Calculations on ordered In0.5Al0.5N (P3m1, trigonal) with LDA yield a volume of 12.5 Å^3/atom.

Calculations on In2AsN (P4/mmm) with AM05 yield a volume of 18.4 Å^3/atom.

Calculations on AlGa4PSb4 (R3m, rhombohedral) with AM05 yield a volume of 27.2 Å^3/atom.

Calculations on Mo3ZrC4 (I4/mmm, tetragonal) with r²SCAN yield a volume of 10.9 Å^3/atom.

Calculations on Cs2KF3 (I4/mmm, tetragonal) with MS1 yield a volume of 33.0 Å^3/atom.

Calculations on TaZrC (P31m) with optB86b-vdW yield a volume of 15.2 Å^3/atom.

With MEAM (force field), we obtain for Ni5V (C2/m, monoclinic) (under uniaxial strain of +0.5% in the [001] direction) a volume of 11.7 Å^3/atom.

With GGA-PBEsol, we obtain for ordered Sn0.25Si0.75 (P3m1, trigonal) (ε_biax = +0.75% in the (0001) plane) a volume of 23.5 Å^3/atom.

Calculations on CuAu2SbSe4 (I-42m, tetragonal) (at 1 GPa) with r²SCAN yield a volume of 25.1 Å^3/atom.

With LDA, we obtain for rocksalt NaF a volume of 11.4 Å^3/atom. As measured, it has a volume of 12.44 Å³/atom (303 K, diffraction).

Calculations on PdAu (P-6m2, hexagonal) with GGA-PBEsol yield a volume of 15.8 Å^3/atom.

With r²SCAN+D3(BJ), we obtain for ordered MgSe0.2Te0.8 (I-4m2, tetragonal) a volume of 31.6 Å^3/atom.

With GGA-PBEsol, we obtain for Ag2CuC3N3S3 (Cm, monoclinic) (ε_biax = +1.2% in the (001) plane) a volume of 20.2 Å^3/atom.

Calculations on Sn2ScLa2 (Immm, orthorhombic) with r²SCAN+SOC yield a volume of 30.7 Å^3/atom.

Calculations on CuNiLa2C (P4/mmm, tetragonal) with r²SCAN yield a volume of 20.6 Å^3/atom.

With SevenNet-0 (machine-learned potential), we obtain for CoHf3 (P4/mmm, tetragonal) (remark: doubtful: it relaxed to a cell whose proportions differ from the given one's by over 8%) a volume of 19.0 Å^3/atom.

With LDA, we obtain for FeNO2F6 (Cmmm) (at 6 GPa) a volume of 9.5 Å^3/atom.

With MACE-MPA-0 (machine-learned potential), we obtain for ordered Sc0.5Ga0.5N (R-3m, rhombohedral) (under uniaxial strain of +2.4% in the [11-20] direction) a volume of 10.7 Å^3/atom.

Calculations on Cu4FeS4 (I-42m, tetragonal) with MACE-MPA-0 (machine-learned potential) yield a volume of 16.7 Å^3/atom.

With GFN1-xTB (tight binding), we obtain for ordered In0.75Al0.25P (R3m, rhombohedral) a volume of 25.1 Å^3/atom.

With r²SCAN, we obtain for NiMg2O3 (Immm, orthorhombic) (under uniaxial strain of -1% in the [100] direction) a volume of 9.1 Å^3/atom.

With r²SCAN, we obtain for purple gold (Al2Au) (ε_biax = +2.4% in the (001) plane) a volume of 18.4 Å^3/atom. Experimentally, unstrained Al2Au (Fm-3m) has a volume of 18.00 Å³/atom (diffraction).

Calculations on Al9Ni2Sr (P6/mmm, hexagonal) with GGA-PBEsol yield a volume of 17.4 Å^3/atom.

Calculations on PtMoTi2 (Fm-3m, cubic) with HSE06 yield a volume of 15.2 Å^3/atom.